Simulation summary

We ran HSE06@PBE on GaN and found that its computed electronic band gap is 3.22 eV. In the lab, GaN (P63mc) shows a band gap of 3.5 eV (hexagonal, 0 K).
When tetragonal Pd2YSi2 (I4/mmm) (lattice fixed to that of YNi2Si2) is calculated with DFT-PBEsol, the density of states within about 0.2 eV of the Fermi energy is 0.433 states/eV per atom.
When monoclinic AgRb2PO4 (P21/m) is calculated with PBE0@PBE, the computed minimum direct energy gap is 4.807 eV.
When trigonal Sn2S3Se (P3m1) (+0.5% (0001) biaxial strain) is calculated with PET-MAD-S 1.6+D3(BJ) (machine-learned potential), the E_strained − E_unstrained is 0.522 meV/atom and the mean biaxial stress (tension positive) is 0.710 GPa.
We ran DFT-r2SCAN on CoFe (P4/mmm) (on the lattice of CoPt) and found that its density of states within about 0.2 eV of the Fermi energy is 0.937 states/eV per atom, its avg. Fermi velocity vF is 3.481 10⁵ m/s, its spin polarization around the Fermi energy is -69.55 % and its largest local spin magnetic moment μ_spin is 3.074 μB. In the lab, unstrained CoFe (ordered CsCl type, Pm-3m) shows an ordered moment of 3.05 μB (for Fe, approximate).
We ran SCAN on C15 ZrV2 (Fd-3m) (+1% biaxial strain in the (110) plane, other dimensions held) and found that its density of states within about 0.2 eV of the Fermi energy is 2.045 states/eV per atom, its E_strained − E_unstrained is 1.606 meV/atom and its mean biaxial stress (tension positive) is 2.510 GPa.
When monoclinic Ni2Co2GeSi3 (Pm) (+2.4% (001) biaxial strain) is calculated with DFT-PBE, the cell volume per atom is 12.7 Å³ per atom.
We ran DFT-PBE on monoclinic SnCuNiCo (P21/m) (under uniaxial strain of +1.5% in the [001] direction, other dimensions fixed) and found that its computed electronic band gap is 0.00 eV.
We ran PET-MAD-S 1.6 (machine-learned potential) on InGaAsSb (Pmm2) (+2.4% biaxial strain in the (001) plane) and found that its cell volume per atom is 29.3 Å³ per atom.
We ran AM05 on orthorhombic VAgK2Te4 (Fddd) and found that its cell volume per atom is 34.4 Å³ per atom.
When tetragonal ZrHfO4 (P-4m2) (under uniaxial strain of +3% in the [110] direction, other dimensions fixed) is calculated with DFT-PBE, the electron effective mass is 0.84 mₑ.
When TiTaC2 (P4/mmm) is calculated with DFT-PBEsol (remark: without LO-TO splitting), the highest optical phonon frequency at Γ is 641 cm⁻¹.
We ran DFT-PBE on Cs4KF5 (C2/m) and found that its ΔHf is -2.63 eV/atom.
When SrSnO3 (Imma) is calculated with rev-vdW-DF2, the cell volume per atom is 13.9 Å³ per atom. When SrSnO3 (Pnma) is measured, the volume is 13.13 Å³/atom (diffraction).
When CdTe is calculated with MACE-MPA-0 (machine-learned potential), the Debye temperature derived from elastic moduli is 148.4 K. Experiment gives CdTe (F-43m) a Debye temperature of 162 K (cubic, 300 K).
When orthorhombic WNbO4 (Cmmm) ([100] axis strained uniaxially by -1.6%) is calculated with DFT-r2SCAN, the E_strained − E_unstrained is 5.553 meV/atom and the uniaxial stress (+ tensile, − compressive) is -9.710 GPa.